Computed values

PBEsol run on Ga6AlP5As2 (R3m) finished: bulk modulus = 80 GPa
PBEsol run on AuNi3 (Pm-3m) finished: atomic volume = 12.1 Å³ per atom
HSEsol run on AsNO (I2_12_12_1) finished: atomic volume = 14.7 Å³ per atom
AM05 run on MgZn2In2O6 (R3m), +1% biaxial strain in the (11-20) plane finished: calculated direct band gap = 1.096 eV
vdW-DF3-opt1 run on ordered Ga0.4Al0.6Bi (I-4m2) finished: formation enthalpy = 0.05 eV atom⁻¹
DD-r2SCANH run on InAlO3 (Cmc2_1) finished: calculated bandgap = 5.64 eV
HSE06 run on YRh (P63/mmc) finished: calculated bandgap = 0.00 eV
r2SCAN+D3(BJ) run on strontium metavanadate (C2/m), at 6 GPa finished: static dielectric constant = 21.4
LDA run on CuAsTe (P-3m1) finished: formation enthalpy = 0.06 eV atom⁻¹
vdW-DF3-opt2 run on MgS2 (Pa-3), -2% biaxial strain in the (001) plane finished: atomic volume = 18.3 Å³ per atom
PBEsol run on red lead (Pbam), +1.5% uniaxial strain along [010] (remark: without LO-TO splitting) finished: ω_max(Γ) = 490 cm⁻¹; vs experimental value: unstrained Pb3O4 (minium, P42/mbc): highest zone-centre phonon = 548 cm⁻¹ (powder, 295 K, micro-Raman)
SG4 run on In2BSb3 (P3m1) (remark: without LO-TO splitting) finished: ω_max(Γ) = 539 cm⁻¹